Crystal	Space group	System	Method	Remark	Theoretical largest gap near EF [eV]	Theoretical energy separation between the highest filled and lowest empty states [eV]	experiment
hexagonal perovskite Ba₅Ta₄O₁₅	-	substitutional Hf on the Ta site (Hf_{Ta}) (3-fold site), 1 of 4 replaced	GGA-PBEsol	-	2.859	0.000	undoped Ba5Ta4O15 (P-3m1): band gap = 3.98 eV (powder, UV-vis diffuse reflectance)
FeTeSe	P2/m	-	r²SCAN0	-	1.057	1.057	-
Na₃AsSe₃	R3c	substitutional Sn on the As site (Sn_{As}), 1 of 4 replaced	WC	doubtful: the moment doesn't fit the electron count, so bands are partly filled on this k-mesh	1.049	0.000	-
SeS2	P1	-	rVV10	-	1.207	1.207	-